At the GGA-PBEsol level, rhombohedral KLiTa₂S₆ (space group #146) shows a theoretical band gap of 0.61 eV.
According to optB88-vdW, Bi2S3 (space group R-3m) (+1.5% biaxial strain in the (0001) plane) has a theoretical band gap of 0.42 eV. In the lab, unstrained Bi2S3 (orthorhombic, Pnma) shows a band gap of 1.3 eV.
At the HSE level, monoclinic Sc₂AlIn₃N₆ (space group #10) shows a theoretical band gap of 2.05 eV.
At the GGA-PBE level, an ultrathin sheet of ordered GaSe₀.₅S₀.₅ shows a theoretical band gap of 2.03 eV.
According to optB88-vdW, orthorhombic Hf₃Ni₂Si₃ (space group #63) (+1.5% biaxial strain in the (001) plane, other dimensions held) has a theoretical band gap of 0.00 eV.
At the GLLB-SC level, rhombohedral Ga₂AlInO₆ (space group #146) (-2% biaxial strain in the (0001) plane) shows a theoretical band gap of 4.85 eV.
At the r²SCAN level, hexagonal GaP shows a theoretical band gap of 1.74 eV. Experimentally, GaP (P63mc) has a band gap of 2.19 eV (nanostructure, film, 10 K, photoluminescence excitation).
According to HSE06@PBE, monoclinic TaNbO₅ (space group #6) (at 1.5 GPa) has a theoretical band gap of 3.68 eV.
At the GGA-PBE level, hexagonal Ni₂Ge (space group #194) (on the lattice of Pt2Ge) shows a theoretical band gap of 0.00 eV.
According to PBE+U, monoclinic TaVO₅ (space group #6) has a theoretical band gap of 0.72 eV.
According to optB88-vdW, hexagonal NbMoSe₂Te₂ (space group #187) (-1% biaxial strain in the (0001) plane) has a theoretical band gap of 0.00 eV.
According to GGA-PBE, orthorhombic Al₃GaSb₂As₂ (space group #35) (+3.6% biaxial strain in the (001) plane) has a theoretical band gap of 0.26 eV.
According to GGA-PBEsol, cubic ordered In₀.₇₅Ga₀.₂₅P (space group #215) has a theoretical band gap of 0.77 eV. Experiment gives In0.75Ga0.25P (P63mc) a band gap of 1.6 eV (nanostructure, 10 K, photoluminescence assigned to band-to-band emission).
At the RPBE level, trigonal ordered ZnSe₀.₂₅Te₀.₇₅ (space group #156) shows a theoretical band gap of 0.67 eV.
According to LDA (VWN), tetragonal LuIn₂Ga (space group #123) has a theoretical band gap of 0.00 eV.
At the r²SCAN level, Ta2MoCN2 (space group Amm2) (+1.2% shear strain between [001] and [100]) shows a theoretical band gap of 0.00 eV.
At the r²SCAN level, MnB2 (space group P6/mmm) (-2.4% biaxial strain in the (11-20) plane) (remark: not the ground state) shows a theoretical band gap of 0.00 eV. Measurements on unstrained MnB2 (P6/mmm) find a band gap of 0 eV (a metal, no gap).
According to RPBE, trigonal PtCu (space group #156) (+1.5% biaxial strain in the (0001) plane) has a theoretical band gap of 0.00 eV.
At the PBE0 level, rhombohedral ordered Ge₀.₂₅Si₀.₇₅ (space group #160) (-2.4% biaxial strain in the (0001) plane) shows a theoretical band gap of 1.51 eV.
At the GGA-PBE level, monoclinic Ru₂IrNi (space group #10) (at 5 GPa) shows a theoretical band gap of 0.00 eV.
According to HSE, trigonal InScNP (space group #156) (+1.5% biaxial strain in the (0001) plane) has a theoretical band gap of 1.71 eV.
At the PBE+D3(BJ) level, rhombohedral ZnSnO₃ (space group #161) (+2% biaxial strain in the (0001) plane) shows a theoretical band gap of 0.91 eV. In experiments on unstrained ZnSnO3 (R3c), the band gap is 3.4 eV.
At the rSCAN level, cubic Mg₂ZrSnO₆ (space group #225) shows a theoretical band gap of 1.60 eV.
According to HSE, cubic CsRbAgAuCl₆ (space group #216) has a theoretical band gap of 0.00 eV.
At the HSE level, B1 RbF shows a theoretical band gap of 7.34 eV. Experiment gives it a band gap of 10.3 eV (NaCl structure).
At the GGA-PBEsol level, cubic Sr₂NiMoO₆ (-1% biaxial strain in the (001) plane) shows a theoretical band gap of 0.43 eV. Measurements on Sr2NiMoO6 (I4/m) find a band gap of 2.1 eV (nanostructure, optical absorption).
According to GGA-PBE, AlYO3 (space group P3m1) (-1% biaxial strain in the (0001) plane) has a theoretical band gap of 2.68 eV.
At the PBEsol+SOC level, rhombohedral La₂PbHfO₆ (space group #148) (at 3 GPa) shows a theoretical band gap of 2.01 eV.
At the HSE06+D3(BJ) level, Bi8Se9 (space group R-3m) (on the lattice of Bi8Te9) shows a theoretical band gap of 0.00 eV.
At the LDA level, monoclinic IrTe₂ (space group #12) shows a theoretical band gap of 0.00 eV. As measured, it has a band gap of 0 eV (a metal, no gap).
At the r²SCAN level, orthorhombic W₂MoCrC₄ (space group #25) (Pmm2 order with 22% unlike pairs) shows a theoretical band gap of 0.00 eV.
According to HSE03, cubic perovskite KSnI₃ has a theoretical band gap of 0.63 eV.